crystal; symmetry; case; experimental value; method; remark; result
NbMoSe3Te; Pmn2_1; -; -; r²SCAN+D3(BJ); -; volume 22.5 Å3/atom
La2PuB6C3; R-3m; -; -; SOGGA; not the ground state; formation energy from the elements -0.38 eV/atom
ordered HfS1.6Se0.4; P3m1; V_Se× defect (site 2 of 2), 45-atom host supercell; -; DFT-LDA; -; "total spin magnetic moment of the cell 0.001 Bohr magnetons; maximum spin magnetic moment on a single atom 0.000 Bohr magnetons"
D03 Fe3Ga; Fm-3m; Pb substituting for Ga, 1 in 8; -; SevenNet-0 (machine-learned potential); -; substitutional energy 2.94 eV
AuInSe2; Fmm2; -; -; DFT (PBEsol); -; volume 27.8 Å3/atom
MgYCo3Cu; R3m; -; -; LAK; doubtful: it includes the strain energy of another functional's geometry; enthalpy of mixing ΔH_mix from the F-43m end members MgYCu4 and MgYCo4 -3.990 meV/atom
Ti3MoAl2; P-3m1; V_Al× defect, 54-atom host supercell; -; r2SCAN meta-GGA; doubtful: a label or description may not fit the structure that was computed; mean radial displacement of the defect's first coordination shell (positive outward) -0.083 Å
IrPtSi; F-43m; (110) facet, t_film = 6.0 Å; -; PET-OMAD-S (machine-learned potential); -; γ_surf 2.31 J/m^2
HfNi6Si4; P-6m2; V_Ni× defect (11-fold site), 33-atom host supercell; -; HSE12s; doubtful: the average over energy may be far from the value at the Fermi level itself, and can even change the other way; DOS near E_F (about ±0.4 eV) 0.367 states/eV per atom
CsRb2TcO4; I-42m; -; -; vdW-DF2; -; computed bandgap 0.53 eV
SnGeS2Se2; Cm; two-dimensional structure, 4-layer; -; SevenNet-0+D3(BJ) (machine-learned potential); -; energy of cleavage 0.30 J/m^2
1T-PdSe2; -; two-dimensional structure, 3-layer; PdSe2 (puckered pentagonal layered, Pbca): work function 4.88 eV (film, 20 layers, Kelvin probe force microscopy); BEEF-vdW; -; work function φ 5.41 eV
TaIrCoAl; P4mm; neutral Al-on-Ta antisite, 32-atom cell, from the pure elements; -; DFT (PBEsol); -; formation energy 0.15 eV
MgRuGa2; P2_1/c; -; -; PET-OMat-S (machine-learned potential); -; "Voigt–Reuss–Hill shear modulus 37.98 GPa; VRH Young's modulus 100.2 GPa; VRH Poisson's ratio 0.320; polycrystalline longitudinal elastic wave velocity v_l 4.687 km/s; aggregate shear-wave velocity V_S 2.413 km/s; θ_D^el 313.8 K"
FeCo2Ni4; R3m; -; -; MACE-MPA-0 (machine-learned potential); -; volume 11.1 Å3/atom
Ti4CoAg; P4/mmm; (101) facet, t_film = 11.3 Å; -; r2SCAN meta-GGA; -; "DOS near E_F (about ±0.2 eV) 0.724 states/eV per atom; spin polarization around the Fermi energy 18.88 %; maximum spin magnetic moment on a single atom 1.536 Bohr magnetons"